Computed values

* LiLaAg4Ge4 in P4mm, No. 99: PBE density of states within about 0.2 eV of the Fermi level 0.433 states/eV per atom
* ordered Ge1.5Si1.5N4 in P-6, No. 174, at 20 GPa: HSE06@PBE calculated band gap 5.34 eV
* ordered Ge0.5Si0.5O2 in C2, No. 5, biaxially strained by -2.4% in the (001) plane: PBE energy relative to the unstrained cell 4.151 meV/atom, mean in-plane stress, positive in tension -1.756 GPa
* Pb2HgCl6 in I4/mmm: r2SCAN hole mass (harmonic mean over directions) 0.598 m_e
* TaVO5 in P2/m, No. 10, biaxially strained by +2% in the (001) plane: PBEsol volume 16.1 Å³ per atom [observed: unstrained TaVO5 (Pnma): volume = 16.19 Å³/atom (diffraction)]
* HgTe5 in Pmna, No. 53: r2SCAN (remark: doubtful: it includes the strain energy of another functional's geometry) formation energy 0.15 eV per atom
* AgAuPd2In8 in P422, No. 89: LDA (remark: doubtful: it includes the strain energy of another functional's geometry) formation energy -0.28 eV per atom
* indium monosulfide in P6_3/mmc, No. 194: LAK (remark: doubtful: it includes the strain energy of another functional's geometry) energy relative to the Pnnm structure 290.0 meV/atom
* Pr2Mn3C6 in Cmmm, No. 65: PBE lattice constant a 7.830 Å, lattice constant b 8.760 Å, lattice constant c 3.495 Å
* In2GaAl3N6 in Cm, No. 8: PBE0@PBE calculated smallest direct gap 3.350 eV
* ZrNbSi2O8 in P1, No. 1: PBE density 2.195 g/cm³, mean distance to the nearest neighbour 1.700 Å, lattice constant a 5.844 Å, lattice constant b 5.844 Å, lattice constant c 9.411 Å, mean distance from the Nb site to its 4 nearest neighbours 1.911 Å
* Ag5NS4Cl2 in Amm2, No. 38: MACE-MPA-0 (machine-learned potential) shear modulus (Hill average) 9.64 GPa, Young's modulus (Hill average) 27.00 GPa, Poisson's ratio (Hill average) 0.401, longitudinal speed of sound in a polycrystal 3.457 km/s, transverse speed of sound in a polycrystal 1.406 km/s, elastic Debye temperature 170.8 K
* hafnium trisulfide, two-dimensional crystal, strained +1.6% along both in-plane axes: r2SCAN ionization potential 6.27 eV
* Nb4S3O5, two-dimensional crystal: PBEsol lowest optical phonon at the zone centre (negative if imaginary) 66.89 cm⁻¹
* tungsten(VI) oxide in Pbca, No. 61, under uniaxial strain of -1% in the [001] direction: PBE (remark: doubtful) hole mass (harmonic mean over directions) 1.744 m_e
* Ta3CrVC5 in R3m: PET-OMat-S (machine-learned potential) elastic constant C44 189.8 GPa